Calculated properties

Calculations on LiBaF3 in Pm-3m (on the r2SCAN structure) with r²SCAN with independent particles and r²SCAN's gap yield an ion-clamped dielectric constant of 2.56.
With DD-RSH-CAM with r²SCAN's spin-orbit coupling, we obtain for orthorhombic K2 Pd1 Se10 in Pbam, no. 55 (after r2SCAN+rVV10 structural relaxation) a calculated E_gap of 1.97 eV.
Calculations on tetragonal Ba9 O30 Sr1 Ti10 in P4, no. 75 with r²SCANh yield an E_f of -3.43 eV per atom.
With revPBE, we obtain for orthorhombic Cd1 Cs1 Gd1 Se3 in Cmcm, no. 63 a mean atomic volume of 35.2 Å3/atom. In the lab, Cd1 Cs1 Gd1 Se3 (Cmcm) shows a volume of 31.48 Å³/atom (153 K, diffraction).
With vdW-DF2, we obtain for rock-salt PbSe a calculated smallest direct band-gap energy Eg,dir of 0.66 eV. As measured, it has a smallest direct gap of 0.29 eV (rocksalt, 300 K).
With OFR2, we obtain for weissbergite (TlSbS2) a mean atomic volume of 26.6 Å3/atom. Measurements on it find a volume of 26.66 Å³/atom (diffraction).
With vdW-DF3-opt2, we obtain for tetragonal Mn3 O4 in I4_1/amd, no. 141 an incompressibility of 132 GPa. In the lab, it shows a bulk modulus of 134 GPa (tetragonal spinel, powder, high-pressure XRD).
With GGA-PBEsol, we obtain for rhombohedral Ni3 O6 Te1 in R3, no. 146 a spin moment at the Ni site of 1.45 Bohr magnetons. Experimentally, Ni3 O6 Te1 (R3) has an ordered moment of 2.03 μB (for Ni, neutron powder diffraction).
Calculations on monoclinic Ba3 O15 Sr2 Ti5 in C2/m, no. 12 with vdW-DF-cx yield an E_f of -3.32 eV per atom.
Calculations on ulexite (NaCaB5O6(OH)6·5H2O) with r²SCAN+rVV10 yield a mean atomic volume of 8.2 Å3/atom. Experiment gives it a volume of 8.61 Å³/atom (diffraction).
Calculations on alpha-Al with r²SCAN yield an aggregate shear modulus of 43.4 GPa, a polycrystalline Young's modulus E of 113 GPa, a ν_iso of 0.299, an elastic stiffness c11 of 144 GPa, an elastic stiffness c12 of 68.1 GPa and an elastic stiffness c13 of 68.1 GPa. Experiment gives Al (Fm-3m) a shear modulus of 26.5 GPa (298 K), a Young's modulus of 69 GPa (293 K), a Poisson's ratio of 0.345 (isotropic), a C11 of 108.2 GPa (single crystal, 293 K, isothermal) and a C12 of 60.41 GPa (single crystal, 300 K).
With SCAN, we obtain for α-TiPt a mean atomic volume of 15.1 Å3/atom. Experiment gives TiPt (Pm-3m) a volume of 16.26 Å³/atom (diffraction).
Calculations on NaCl-type BaTe with rVV10 yield a mean atomic volume of 44.0 Å3/atom. In the lab, it shows a volume of 42.62 Å³/atom (diffraction).
Calculations on orthorhombic Fe4 O5 in Cmcm, no. 63 with r²SCAN+D3 yield a spin moment at the Fe site of 3.67 Bohr magnetons and a spin moment at the O site of 0.20 Bohr magnetons.
Calculations on monoclinic Co1 Li3 Mn1 Ni1 O6 in C2, no. 5 with r²SCAN+D4 yield a calculated smallest direct band-gap energy Eg,dir of 1.78 eV.
With r²SCAN, we obtain for rhombohedral GeTe an E_f of -0.03 eV per atom. In experiments on GeTe (R3m), the formation enthalpy is -49.6 kJ/mol (at 298 K).
Calculations on CdI2-type VCl2 in P-3m1 with MACE-MPA-0 (a learned potential that was trained on PBE), at its own relaxed structure and not DFT's yield an E_f of -1.14 eV per atom. In experiments on it, the formation enthalpy is -452 kJ/mol (298 K).
Calculations on Mo in Im-3m with optB88-vdW yield a mean atomic volume of 15.8 Å3/atom. Experimentally, Mo (Im-3m) has a volume of 15.58 Å³/atom (diffraction).
With B3LYP, we obtain for MgAl2O4 spinel in Fd-3m a lattice constant a of 8.119 angstrom. As measured, it has a = 8.084 Å (spinel, powder).
Calculations on baryte (BaSO4) with r²SCAN yield a lattice constant a of 8.931 angstrom, a cell parameter along the b axis of 5.474 angstrom and a length of lattice vector c of 7.195 angstrom. Measurements on BaSO4 (Pnma) find a = 8.881 Å (synchrotron powder XRD, on the paper's own axes).
With revPBE+D3, we obtain for eulytine (Bi4Si3O12) a mean atomic volume of 14.4 Å3/atom. When it is measured, the volume is 14.38 Å³/atom (diffraction).
With BEEF-vdW, with its ensemble's spread, we obtain for NiB in Cmcm an E_f of -0.21 eV per atom. As measured, it has a formation enthalpy of -46 kJ/mol (quoted from thermochemical reference data).
Calculations on filled skutterudite CeRu4P12 with r²SCAN+D3 yield an E_f of -0.81 eV per atom.
Calculations on cubic NaClO3 with r²SCAN yield a lattice constant a of 6.539 angstrom. In the lab, NaClO3 (P213) shows a = 6.58 Å (G0_1 (NaClO3 type), diffraction).